First-principles data

| crystal | symmetry | system | method | remark | result | lab value |
|---|---|---|---|---|---|---|
| TiIr2In | I4/mmm, no. 139 | - | MS-PBEl | - | density of states within about 0.4 eV of the Fermi energy 0.292 states/eV per atom | - |
| Hf3Si | - | (100) film, about 11 Å thick, with Zr for the outermost Hf | HSE06 hybrid DFT | - | density of states within about 0.2 eV of the Fermi energy 0.565 states/eV per atom | - |
| MnAs2F12 | P-1 | sheet, 2 layers | LDA+U | - | VBM depth below vacuum 8.94 eV | - |
| Ba2PtSi | Amm2 | Rb substituting for Ba (next to 6 Ba, 3 Pt and 4 Si), 1 in 16 | HSE06 hybrid DFT | doubtful: it includes the strain energy of another functional's geometry | ΔE_sub 1.03 eV | - |
| B2 OsAl | - | (110) surface plane, 12.7 Å slab | DFT (PBEsol) | - | work function φ 5.02 eV | - |
| Rb2CaCl2I2 | I4/mmm, no. 139 | (100) surface plane, 13.3 Å slab | DFT (PBEsol) | - | E_vac − E_CBM 1.67 eV | - |
| Zr4C3P | R-3m | (11-20) surface, 6.7 Å film | DFT (PBEsol) | - | surface formation energy 2.82 J m-2 | - |
| Na2Cu2ZrS4 | C2/m, no. 12 | - | HSE12s | - | calculated VBM–CBM gap 0.91 eV | - |
| Bi2Sb2S3Te3 | Pm | - | rVV10 | - | shear modulus (VRH average) 14.81 GPa; Hill Young's modulus EH 37.99 GPa; VRH Poisson's ratio 0.283 | - |
| ZrW2MoN2 | P4mm, no. 99 | (110) surface plane, 8.5 Å slab | HSE06 hybrid DFT | - | calculated VBM–CBM gap 0.00 eV | - |
| tristrontium dibismuthide | P-3m1, no. 164 | (11-20) surface plane, 8.4 Å slab | HSE06 hybrid DFT | - | ⟨dNN⟩ 3.310 Å; film thickness (nucleus to nucleus) 5.973 Å; min. internuclear distance 3.270 Å | - |
| trisilver arsenate | P-1, no. 2 | neutral oxygen monovacancy (site 3 of 4), cell size N_atoms = 32 | DFT (PBEsol) | - | calculated widest DOS gap near the Fermi level EF 0.639 eV; calculated HOMO-LUMO energy gap ΔEHL 0.639 eV | undoped Ag3AsO4 (P-43n): band gap = 1.55 eV (powder, diffuse reflectance) |
| SrAgIn2 | Cmcm, no. 63 | neutral silver-on-indium antisite, cell size N_atoms = 32 | DFT (PBEsol) | - | density of states within about 0.4 eV of the Fermi energy 0.411 states/eV per atom | - |
| Sr4AuN2I | R-3m, no. 166 | neutral gold monovacancy, cell size N_atoms = 32 | r2SCAN meta-GGA | - | calculated widest DOS gap near the Fermi level EF 0.693 eV | - |
| D019 Ni3In | - | gold substituting for indium, on 1 of 6 sublattice sites | HSE06 hybrid DFT | doubtful: it includes the strain energy of another functional's geometry | ΔE_sub 0.12 eV | - |
| WO2 | Pbcn | - | OFR2 | - | calculated VBM–CBM gap 0.00 eV | - |
| BiSb5Te8 | Immm, no. 71 | - | r2SCAN meta-GGA | - | volume 34.0 Å^3/atom | - |
| Mg4IrPdGe2 | P-6m2 | Sn substituting for Ge (next to 3 Ir), 12.5% Sn | DFT-LDA | - | density of states within about 0.4 eV of the Fermi energy 0.203 states/eV per atom | - |
| Au5Ag6Ga | Immm, no. 71 | (001) surface plane, 17.9 Å slab | r²SCAN+SOC | - | density of states within about 0.2 eV of the Fermi energy 0.247 states/eV per atom | - |
| ScZr4N5 | I4/m, no. 87 | (110) surface plane, 15.2 Å slab | HSE06 hybrid DFT | - | work function φ 2.10 eV | - |
| HP2-silicon(IV) sulfide | P21/c, no. 14 | nickel substituting for silicon (site 3 of 3), on 1 of 12 sublattice sites | GW (G₀W₀@r²SCAN) | - | calculated widest DOS gap near the Fermi level EF 1.872 eV; calculated HOMO-LUMO energy gap ΔEHL 1.872 eV | - |
| Sc3Ti5N8 | R-3m, no. 166 | oxygen substituting for nitrogen (next to 3 Sc and 3 Ti), 6.25% O-doped | HSE06 hybrid DFT | - | density of states within about 0.4 eV of the Fermi energy 0.287 states/eV per atom | - |
| LaYNi4Ga2 | P-6m2, no. 187 | - | r2SCAN meta-GGA | - | density of states within about 0.4 eV of the Fermi energy 0.614 states/eV per atom | - |
| Na2Li2HfO4 | C2/m, no. 12 | neutral oxygen monovacancy (4-fold site), cell size N_atoms = 27 | evGW0@PBEsol | - | calculated widest DOS gap near the Fermi level EF 2.898 eV; calculated HOMO-LUMO energy gap ΔEHL 1.886 eV | - |